First-principles data

[DFT (PBEsol)] double perovskite MoCrSr2O6 [Fm-3m]: theoretical band gap = 0.00 eV
[DFT (PBEsol)] Sc2Os2O7 [Fd-3m] (remark: doubtful): volume = 10.8 Å³/atom
[DFT (PBE)] Heusler Ni2MnGe: density = 8.308 g/cm³, mean distance to the nearest neighbour = 2.515 Å, lattice constant a = 5.807 Å, mean distance from the Ni site to its 8 nearest neighbours = 2.515 Å; vs expt.: a = 5.822 Å (L2_1 Heusler, cubic, 300 K, x-ray diffraction)
[GFN1-xTB (tight binding)] omega-phase Nb: volume = 19.8 Å³/atom; vs expt.: Nb (Im-3m): volume = 17.98 Å³/atom (diffraction)
[DFT (PBEsol)] WHfCSi [R3m], under uniaxial strain of +1% in the [1-100] direction: lattice constant a = 3.214 Å, lattice constant c = 18.94 Å, density = 11.90 g/cm³, mean distance to the nearest neighbour = 2.277 Å, shortest distance from Si to its first shell of neighbours = 2.606 Å, longest distance from Si to its first shell of neighbours = 2.838 Å
[DFT (PBE)] ReTe2, 2D sheet, lattice parameters set to WTe2 values (remark: without LO-TO splitting): highest zone-center phonon frequency = 195 cm-1
[DFT (PBE)] Al2AsSb [P-4m2]: formation energy = -0.32 eV/atom
[DFT (PBE)] CaCO3 [Pnma], -1% biaxial strain in the (010) plane: lattice constant a = 6.601 Å, lattice constant b = 8.582 Å, lattice constant c = 4.497 Å, density = 2.609 g/cm³, mean distance to the nearest neighbour = 1.513 Å, shortest distance from C to its first shell of neighbours = 1.290 Å; vs expt.: CaCO3 (Pnma): a = 5.743, b = 4.962, c = 7.969 Å (diffraction, on the paper's own axes); unstrained CaCO3 (aragonite, Pnma): density = 2.93 g/cm³ (specific gravity)